Simulation summary

compound & space group & functional & average volume per atom [Å^3/atom] & experiment \\
\hline
CaGePd2 & Pnma, orthorhombic & DFT (r2SCAN) & 18.4 & - \\
Au2InSm & Fm-3m, cubic & DFT (r2SCAN) & 21.7 & volume 21.19 Å³/atom (diffraction) \\
C22H26F4I2N4O2 & P-1 & r²SCAN+rVV10 & 9.7 & - \\
F9Hg2Tl3Zn & P-3m1, trigonal & DFT (r2SCAN) & 16.7 & - \\
F6PaZn & Fm-3m, cubic & DFT (r2SCAN) & 18.8 & - \\
La2Mg2Y3 & Cmmm, orthorhombic & DFT (r2SCAN) & 31.6 & - \\
Cu3F12K2Rh & C2, monoclinic & DFT (r2SCAN) & 15.2 & - \\
AuCa2Sn & P4/mmm, tetragonal & DFT (r2SCAN) & 25.9 & - \\
Au8InPd2 & C2/m, monoclinic & DFT (r2SCAN) & 17.3 & - \\
La3PdRh8 & R-3m, rhombohedral & DFT (r2SCAN) & 18.2 & - \\
Cr2S3 & P-3 & DFT (r2SCAN) & 17.3 & - \\
N2O11Sr2Ti6 & Cm, monoclinic & DFT (r2SCAN) & 12.4 & - \\